DFT results

Crystal & Space group & System & Method & Remark & Result & measured \\
\hline
fcc Co & - & - & GGA-PBEsol & - & near-E$_F$ spin polarization -61.58 %; isotropic shear modulus μ (Hill approximation) 120.0 GPa; Hill-averaged Young's modulus 309.3 GPa; elastic stiffness constant C$_{11}$ 341.6 GPa; elastic stiffness constant C$_{44}$ 167.4 GPa; largest atomic spin magnetic moment 1.688 μB & Young's modulus 199.7 GPa (β (fcc), 298 K), C11 225 GPa (298 K), C44 92 GPa (298 K); Co (P63/mmc): shear modulus 74.82 GPa (polycrystal, 298 K); Co (cubic close-packed (fcc), nanocrystalline, Fm-3m): ordered moment 1.8 μB (film, 21.6 nm, for Co, 300 K, SQUID magnetometry) \\
NbSe2 & - & As substituting for Se in a sheet, under -0.75% of biaxial strain in its plane, 7.14% As & GGA-PBEsol & - & density of states N(E) averaged over approximately E$_F$ ± 0.4 eV 0.682 states/eV per atom & - \\
xenotime YPO4 & I41/amd & - & DFT-LDA & doubtful: it includes the strain energy of another functional's geometry & formation enthalpy -3.4 eV atom⁻¹ & - \\
YSi2TaO8 & I-4 & neutral O vacancy (site 1 of 2), 24-atom cell & PBE0@PBE & doubtful & calculated largest eigenvalue gap in the neighborhood of the Fermi level 3.147 eV & - \\